Calculated properties

Q: What does DFT (PBE) give for La2Cu2Cd [P4/mbm]?
A: The average volume per atom is 24.5 Å³/atom.

Task: estimate the r2SCAN+rVV10 result for KLi₃S₂ [P3̄m1].
Answer: average volume per atom 17.9 Å³/atom

Q: What does r2SCAN+rVV10 give for BaMnSn [P4/nmm]?
A: The average volume per atom is 30.6 Å³/atom.

Task: estimate the r2SCAN meta-GGA result for IrCuAu2Be2 [P4/mmm].
Answer: average volume per atom 12.8 Å³/atom

Task: estimate the r2SCAN meta-GGA result for TaNCl [Pmmn].
Answer: average volume per atom 18.4 Å³/atom

In experiments on Bi2WO6 (Pca21), the volume is 13.53 Å³/atom (296 K, diffraction).
Task: estimate the r2SCAN meta-GGA result for Bi₂WO₆ [Aea2].
Answer: average volume per atom 13.9 Å³/atom

Q: What does DFT (PBE) give for TbIrSi₃ [I4mm]?
A: The average volume per atom is 17.3 Å³/atom.

Task: estimate the r2SCAN meta-GGA result for CaU₂WO₁₀ [P1].
Answer: average volume per atom 14.5 Å³/atom

Q: What does r2SCAN+U give for NaCdMoF₆ [P312]?
A: The average volume per atom is 14.4 Å³/atom.

Q: What does r2SCAN+rVV10 give for Mg₅SiAs₂ [I4̄m2]?
A: The average volume per atom is 22.7 Å³/atom.

Q: What does r2SCAN+rVV10 give for KVO₂ [I4̄2d]?
A: The average volume per atom is 15.2 Å³/atom.

Measurements on Co3O4 (Fd-3m) find a volume of 9.43 Å³/atom (296 K, diffraction).
Q: What does r2SCAN+U give for cubic Co₃O₄?
A: The average volume per atom is 9.4 Å³/atom.

Q: What does r2SCAN+rVV10 give for CsMn4AsTe3 [C2/m]?
A: The average volume per atom is 33.0 Å³/atom.

Q: What does r2SCAN meta-GGA give for La2YP2 [I4/mmm]?
A: The average volume per atom is 30.4 Å³/atom.

Q: What does r2SCAN meta-GGA give for MgMn₂Ge [Cmcm]?
A: The average volume per atom is 15.8 Å³/atom.

Task: estimate the DFT (PBE) result for Cu₂MgO₂ [P3̄m1].
Answer: average volume per atom 10.4 Å³/atom

Task: estimate the DFT (PBE) result for LiLuO₂ [I4₁/amd].
Answer: average volume per atom 12.2 Å³/atom

Task: estimate the DFT (PBE) result for Cs₄Au₄Hg [P3̄m1].
Answer: average volume per atom 55.5 Å³/atom

Q: What does r2SCAN meta-GGA give for Li₂MnN₂ [P3̄m1]?
A: The average volume per atom is 8.3 Å³/atom.

Task: estimate the r2SCAN meta-GGA result for Ca2FeN2 [C2/m].
Answer: average volume per atom 15.6 Å³/atom

Task: estimate the r2SCAN meta-GGA result for Hf₄Fe₅Co₂Ni [P2].
Answer: average volume per atom 14.2 Å³/atom

Task: estimate the r2SCAN+rVV10 result for SbCH₃Cl₂ [Pm].
Answer: average volume per atom 23.6 Å³/atom

Task: estimate the DFT (PBE) result for YTa₄B₄ [Immm].
Answer: average volume per atom 13.3 Å³/atom

Task: estimate the r2SCAN+U result for K₂W₄O₁₃ [Fmm2].
Answer: average volume per atom 13.0 Å³/atom